TiBr3 [R-3] by PBEsol+SOC → magnetic moment per atom 0.25 μB/atom
Al2RuGa3 [R-3m] by mBEEF (remark: doubtful: it includes the strain energy of another functional's geometry) → ΔH_f -0.14 eV per atom
Sb4S2Te3Se [Pm] by rVV10 → average volume per atom 30.1 Å³ per atom
MnCuGa [P63/mmc], +2.4% biaxial strain in the (11-20) plane, other dimensions held by SevenNet-l3i5 (machine-learned potential) → E(ε) − E(0) 7.895 meV/atom, average in-plane normal stress (+ tensile, − compressive) 3.627 GPa
TiPt2Se4Te2 [P-3m1], +1% uniaxial strain along [11-20] by r²SCAN+D3(BJ) → magnetic moment per atom 0.03 μB/atom
CsNaY2Se4 [P-6m2] by PBEsol → elastic Debye temperature θ_D 229.1 K
Li5GaO4 [P2/m] by GW (G0W0@r²SCAN) → theoretical band gap E_g 6.54 eV
BeHgZnS3 [Imm2] by PBEsol → ΔH_f -0.66 eV per atom
CdGaAlSSe3 [P1] by r²SCAN+D3(BJ) → average high-frequency dielectric constant 5.711, directionally averaged long-wavelength refractive index 2.390
L12 ZrRh3 [Pm-3m] by LDA → ΔH_f -0.71 eV per atom
Ti4Si3Pt [Cmmm] by PBEsol (remark: doubtful: it relaxed to a cell whose proportions differ from the given one's by over 8%) → ΔH_f -0.75 eV per atom
MgScAlHfN4 [P2/m] by RPA@r²SCAN → ΔH_f -1.57 eV per atom
Rh3Ga [Pm-3m] by vdW-DF2 → theoretical band gap E_g 0.00 eV
TiPdNiIn [F-43m] by MACE-MPA-0 (machine-learned potential) → ΔH_f -0.43 eV per atom
cubic BAs [F-43m], +2% uniaxial strain along [001], other dimensions held by GW (G0W0@PBEsol) → theoretical band gap E_g 1.67 eV [measured: unstrained BAs (zincblende, F-43m): band gap 1.83 eV (single crystal, UV-Vis transmission)]
LaPt4Al3 [R-3m] by r²SCAN → ΔH_f -1.18 eV per atom
W2Mo4CoRu3 [Amm2] by SevenNet-l3i5 (machine-learned potential) → incompressibility 283 GPa
Ba2Au2Zn [Immm] by r²SCAN → near-Fermi-level density of states (DOS, window half-width ≈ 0.2 eV) 0.458 states/eV per atom, direction-averaged ω_p 3.139 eV, mean ρ_0 × λ over crystal directions 27.92 10⁻¹⁶ Ω m²
ordered Sr0.75Ca0.25Ag2 [Cm] by PBEsol → near-Fermi-level density of states (DOS, window half-width ≈ 0.4 eV) 0.381 states/eV per atom, Hill-averaged shear modulus G_H 19.64 GPa, VRH Young's modulus 52.37 GPa, highest phonon frequency at q = 0 for the cell used in the calculation 158.0 1/cm, energy relative to the composition-weighted average of CaAg2 and SrAg2 in their Imma forms 4.404 meV/atom, Poisson's ratio ν_H in the Hill approximation 0.334
La2GeTiO6 [R-3] by HSE06 → ΔH_f -2.91 eV per atom
LiGaSeS [I212121] by WC → ΔH_f -0.96 eV per atom
YCd2 [P6/mmm] by r²SCAN (remark: without LO-TO splitting) → ω_max(Γ) 157 1/cm
MgHfAgZn [F-43m] by r²SCAN → average volume per atom 17.9 Å³ per atom
PdAgSn4 [P4/mmm] by r²SCAN → average volume per atom 24.0 Å³ per atom